Task: estimate the PET-OMat-S (machine-learned potential) result for monoclinic HfO2 (P2_1/c) (+3% biaxial strain in the (100) plane, other dimensions held).
Answer: energy relative to the unstrained cell 29.19 meV/atom and mean in-plane stress, positive in tension 11.48 GPa

Q: What does PW91 give for ScGaN2 (C2) (remark: doubtful: it includes the strain energy of another functional's geometry)?
A: The energy of formation is -0.95 eV per atom.

Q: What does r²SCAN give for Sb2TaOsO8 (I-4)?
A: The net moment is 0.08 μB per atom.

Task: estimate the GGA-PBE result for a two-dimensional (2D) nanosheet of MoReS4 (-1.5% biaxial strain in its plane).
Answer: work function 4.43 eV

Q: What does MACE-MPA-0 (machine-learned potential) give for KLaSn2O6 (Pmm2)?
A: The energy of formation is -2.27 eV per atom.

Task: estimate the MACE-MPA-0 (machine-learned potential) result for B2 TiNi (Pm-3m).
Answer: volume 13.7 Å³ per atom
As measured, TiNi (P21/m) has a volume of 13.73 Å³/atom (diffraction).

Q: What does GGA-PBEsol give for Cd2ZnS3 (Imm2)?
A: The hole mass (harmonic mean over directions) is 0.321 m_e.

Task: estimate the r²SCAN result for NbN (I4_1md).
Answer: elastic constant C33 647.0 GPa, elastic constant C44 221.6 GPa, Poisson's ratio (Hill average) 0.204, longitudinal speed of sound in a polycrystal 8.981 km/s, transverse speed of sound in a polycrystal 5.478 km/s and elastic Debye temperature 813.2 K
As measured, NbN (hexagonal epsilon-NbN, P63/mmc) has a Poisson's ratio of 0.272 (ceramic, 300 K, ultrasonic interferometry), a longitudinal speed of sound of 8.77 km/s (ceramic, 300 K, ultrasonic interferometry) and a transverse speed of sound of 4.91 km/s (ceramic, 300 K, ultrasonic interferometry). As measured, NbN (phase not stated) has a Debye temperature of 309 K.

Task: estimate the PBE+D3(BJ) result for Rb2SeCl3I3 (R3m).
Answer: hole mass (harmonic mean over directions) 1.075 m_e

Task: estimate the DFT-LDA result for NiAs-type CuSn.
Answer: density of states within about 0.2 eV of the Fermi level 0.321 states/eV per atom and mean Fermi velocity 11.22 10⁵ m/s

Q: What does r²SCAN give for Heusler MnFe2Al (Fm-3m) (remark: not the ground state)?
A: The mean Fermi velocity is 1.862 10⁵ m/s and the largest spin moment on one atom is 2.274 μB.

Q: What does GGA-PBE give for HfZr2CN2 (C2/m)?
A: The density of states within about 0.4 eV of the Fermi level is 0.273 states/eV per atom.

Task: estimate the GGA-PBEsol result for Ba2ZrTiO6 (Pmm2) (-3% biaxial strain in the (001) plane).
Answer: mean in-plane stress, positive in tension -9.683 GPa

Q: What does PBE+D3(BJ) give for K3Cl2Br (I4/mmm)?
A: The volume is 32.7 Å³ per atom.

Q: What does optB88-vdW give for ZrMoP (P-62m) (+1.6% biaxial strain in the (0001) plane, other dimensions held)?
A: The density of states at the Fermi level is 0.423 states/eV per atom.

Q: What does Stillinger-Weber (force field) give for Hg3Zn5S8 (P3m1) (+1% biaxial strain in the (0001) plane)?
A: The volume is 21.9 Å³ per atom.

Task: estimate the DFT-LDA result for NbWMo2S8 (P-6m2) (at 1 GPa).
Answer: volume 17.0 Å³ per atom

Task: estimate the r²SCAN result for SnGe (P3m1) (+2% biaxial strain in the (0001) plane).
Answer: energy relative to the unstrained cell 7.536 meV/atom and mean in-plane stress, positive in tension 2.160 GPa

Task: estimate the GGA-PBE result for RuCo5 (P2/m) (-1% uniaxial strain along [010]).
Answer: net moment 1.39 μB per atom

Task: estimate the LAK result for BiAlO3 (Pmm2) (at 3 GPa) (remark: doubtful).
Answer: density of states within about 0.2 eV of the Fermi level 0.097 states/eV per atom

Task: estimate the HSEsol result for Zr11VO24 (Pmm2) (+3% biaxial strain in the (001) plane).
Answer: theoretical band gap 2.75 eV

Q: What does GGA-PBEsol give for Al4As3Sb (Cm)?
A: The hole mass (harmonic mean over directions) is 0.254 m_e, the shear modulus (Hill average) is 34.87 GPa, the Young's modulus (Hill average) is 89.00 GPa, the Poisson's ratio (Hill average) is 0.276 and the Vickers hardness (empirical estimate) is 5.265 GPa.

Task: estimate the SevenNet-0 (machine-learned potential) result for CaCu5-type GdCo5 (-3% uniaxial strain along [0001]).
Answer: energy relative to the unstrained cell 6.221 meV/atom and uniaxial stress, positive in tension -4.638 GPa

Q: What does revTPSS give for Co2NiPtCu4 (P4mm)?
A: The density of states within about 0.2 eV of the Fermi level is 0.675 states/eV per atom, the spin polarisation near the Fermi level is -50.51 % and the largest spin moment on one atom is 1.676 μB.

Task: estimate the r²SCAN result for MoAl (Cmmm) (+1.5% uniaxial strain along [100]).
Answer: lowest optical phonon at the zone centre (negative if imaginary) 105.3 cm⁻¹

Q: What does GGA-PBEsol give for SnSiC2 (R3m)?
A: The theoretical smallest direct gap is 2.110 eV.

Task: estimate the GGA-PBE result for Sn5S7Se3 (P3m1) (P3m1 order with 10% unlike pairs) (remark: doubtful: it includes the strain energy of another functional's geometry).
Answer: energy relative to the P3m1 order with 30% unlike pairs -1.051 meV/atom

Q: What does CHGNet 0.3.0 (machine-learned potential) give for ScAlN2 (C2/m) (+0.8% biaxial strain in the (010) plane)?
A: The volume is 10.2 Å³ per atom.

Task: estimate the DFT-LDA result for hcp Y (remark: without LO-TO splitting).
Answer: top optical phonon 152 cm⁻¹

Task: estimate the GGA-PBEsol result for CsAlO2 (Fd-3m).
Answer: lowest optical phonon at the zone centre (negative if imaginary) -47.28 cm⁻¹, mean electronic relative permittivity 3.310, long-wavelength refractive index (mean over directions) 1.819 and birefringence (extraordinary less ordinary index) 0.000

Q: What does HSE06@PBE give for LuBi2O4Cl (P4/mmm) (-1.5% biaxial strain in the (001) plane)?
A: The theoretical smallest direct gap is 3.092 eV.

Task: estimate the vdW-DF result for TiNbRu4Al2 (P4/mmm) (-2% biaxial strain in the (001) plane).
Answer: theoretical band gap 0.00 eV